crystal	space group	case	functional	remark	result	experimental value
CdHg3S4	P-43m	-	HSE06	-	formation energy -0.38 eV/atom	-
Pd3Nb	Fmmm	-	PET-MAD-S 1.6 (machine-learned potential)	-	volume 15.3 Å³/atom	Pd3Nb (I4/mmm): volume = 15.01 Å³/atom (diffraction)
NbCsO3	R3m	-	TASK	doubtful	hole mass (harmonic mean over directions) 2.709 m_e	-
Al4P3Sb	P3m1	-	PBE0-1/3	-	calculated band gap 2.02 eV	-
TiZrHfN3	P6_3mc	-	PBEsol	-	elastic constant C33 578.5 GPa; elastic constant C44 102.7 GPa; Poisson's ratio (Hill average) 0.267; longitudinal speed of sound in a polycrystal 7.188 km/s; transverse speed of sound in a polycrystal 4.053 km/s; elastic Debye temperature 606.1 K	-
pyrochlore Ti2Lu2O7	-	+1% uniaxial deformation along [001], cell otherwise fixed	DD-RSH-CAM	-	calculated band gap 5.44 eV	-
Mg2CdZnS4	Cm	-	vdW-DF-C09	-	mean electron effective mass 0.20 m_e	-
AgCuV3	Cmcm	-	PBEsol	-	bulk modulus 174 GPa	-
BiGaO3	Pcca	-	DD-r2SCANH	-	calculated smallest direct gap 3.874 eV	-
hexagonal CdSe	-	biaxially strained by -0.5% in the (0001) plane	r2SCAN0	-	calculated smallest direct gap 2.611 eV	unstrained CdSe (wurtzite, P63mc): band gap = 1.75 eV (298 K)
AlScCO	R-3m	-	mBJ	-	calculated band gap 1.06 eV	-
SnPb4S3Se2	Imm2	biaxially strained by -3% in the (100) plane	PBEsol	-	energy relative to the unstrained cell 16.89 meV/atom; mean in-plane stress, positive in tension -3.561 GPa	-